Simulation summary

formula & space group & theory & remark & result & expt. \\
\hline
CaZn2N2 & P-3m1 & HSE06 & with a line 94% as strong at 161 cm⁻¹ & HSE06 Raman shift of the most intense line above 50 cm⁻¹ 419 cm-1 & - \\
SiSe2 & Fdd2 & HSE06 & relaxed again to a c axis 20% longer than its try's & HSE06 Raman shift of the most intense line above 50 cm⁻¹ 217 cm-1; HSE06-calculated scattering efficiency S of the strongest Raman band above 50 cm⁻¹ 835.5 10⁻⁹ per cm and steradian; HSE06 Raman efficiency summed over all non-longitudinal modes above 50 cm⁻¹ 1642.3 10⁻⁹ per cm and steradian; area of the most intense Raman band as a percentage of the total spectral area (HSE06) 51 %; highest zone-centre vibrational wavenumber from HSE06, excluding the LO shift 502 cm-1 & SiSe2 (bulk chain structure of edge-sharing tetrahedra, Ibam): highest zone-centre phonon = 515 cm⁻¹ (Raman) \\
Ag$_2$GaBSe$_4$ & I$\bar{4}$ & HSE06 & - & HSE06 Raman shift of the most intense line above 50 cm⁻¹ 181 cm-1; HSE06-calculated scattering efficiency S of the strongest Raman band above 50 cm⁻¹ 1612.3 10⁻⁹ per cm and steradian; HSE06 Raman efficiency summed over all non-longitudinal modes above 50 cm⁻¹ 4368.9 10⁻⁹ per cm and steradian; area of the most intense Raman band as a percentage of the total spectral area (HSE06) 37 %; highest zone-centre vibrational wavenumber from HSE06, excluding the LO shift 562 cm-1 & - \\
CsCl$_2$F & P4/mmm & HSE06 & - & HSE06 Raman shift of the most intense line above 50 cm⁻¹ 486 cm-1; HSE06-calculated scattering efficiency S of the strongest Raman band above 50 cm⁻¹ 2833.8 10⁻⁹ per cm and steradian; HSE06 Raman efficiency summed over all non-longitudinal modes above 50 cm⁻¹ 2915.0 10⁻⁹ per cm and steradian; area of the most intense Raman band as a percentage of the total spectral area (HSE06) 97 %; highest zone-centre vibrational wavenumber from HSE06, excluding the LO shift 486 cm-1 & - \\